At the PBEsol+SOC level, LiMnSb (P4/nmm, #129) (remark: not the ground state) shows a mean density of states in a window of roughly ±0.2 eV centred on E$_F$ of 0.701 states/eV per atom, a maximum site-projected spin moment of 3.584 μB and a maximum absolute site-resolved orbital moment m$_{orb}$ of 0.049 μB.

At the PET-MAD-S 1.6 (machine-learned potential) level, MgAg$_2$GeO$_4$ (I$\bar{4}$, #82) shows a V/N of 13.8 A^3/atom.

Experimentally, Si0.5Ge0.5 (alloy, amorphous) has an optical gap of 1.45 eV (film, hydrogenated a-Si,Ge:H, about 50 at.% Ge, glow discharge, Tauc plot). According to WC, SiGe (P4$_3$22, #95) (uniaxial strain ε = -1.2% along [001]) has a calculated band gap E$_g$ of 0.27 eV.

At the DFT (PBEsol) level, InAl3Sb4 (Amm2) (remark: without LO-TO splitting) shows a highest Γ-point phonon frequency of 321 cm-1.

As measured, Zn2SnO4 (inverse spinel, Fd-3m) has a highest zone-centre phonon of 667 cm⁻¹ (ceramic, 300 K, Raman spectroscopy). According to PET-OMat-S (machine-learned potential), Zn$_2$SnO$_4$ (I$\bar{4}$2m, #121) (remark: without LO-TO splitting) has a highest Γ-point phonon frequency of 631 cm-1.

According to HSE06+D3, AlBr2I (P-1) (at 2 GPa) has a calculated band gap E$_g$ of 4.32 eV.

According to HSE06 hybrid DFT, ErCu4In (#216) has a mean density of states in a window of roughly ±0.2 eV centred on E$_F$ of 1.281 states/eV per atom and a near-E$_F$ spin polarization of -93.77 %.

At the DFT (PBEsol) level, YMn2Ga2 (I4/mmm) (remark: not the ground state) shows a mean density of states in a window of roughly ±0.2 eV centred on E$_F$ of 0.841 states/eV per atom, a near-E$_F$ spin polarization of -29.65 %, a G$_H$ of 41.20 GPa, a Hill-averaged Young's modulus of 108.5 GPa, a c$_{11}$ of 113.4 GPa and a c$_{12}$ of 93.13 GPa.